Calculated properties

CuGa₇As₆Te₂ in P4̄m2
functional: DFT-r2SCAN
formation energy from the elements: -0.41 eV atom⁻¹

CdBi in C2/m
functional: r2SCAN+D4
shear modulus: 17 GPa
modulus of elasticity: 43 GPa

CsCl-type GdCd in Pm3̄m
functional: DFT-r2SCAN
site magnetic moment (max.): 7.39 μB
magnetization: 1.73 T
Fermi-level spin polarization magnitude: 0.00 %
min(E_non-FM) − EFM: 35 meV per magnetic atom

MnP-type PtGe in Pnma, species: O2
functional: DFT-r2SCAN
negative of the reaction energy for O₂ uptake: 4.85 eV per molecule
first-step gravimetric O₂ capacity: 6.0 %

Sr₂Pd₂Sb in C2/c
functional: DFT-r2SCAN
average volume per atom: 25.1 Å³/atom

enargite Cu₃AsS₄
functional: DFT-HSE06
formation energy from the elements: -0.30 eV atom⁻¹
measured: formation enthalpy -172.2 kJ/mol (powder, 298 K, EMF)

LiBaP in P6₃/mmc, (101̄2) surface
functional: DFT-r2SCAN
r2SCAN E_ads(CH₄, molecular): -0.15 eV

CaZn₂As₂ in P3̄m1
functional: derived from a search for surface states (r2SCAN)
remark: may differ on a face or cut of like energy
surface band gap as a percentage of the bulk gap at the semi-local level: 100 %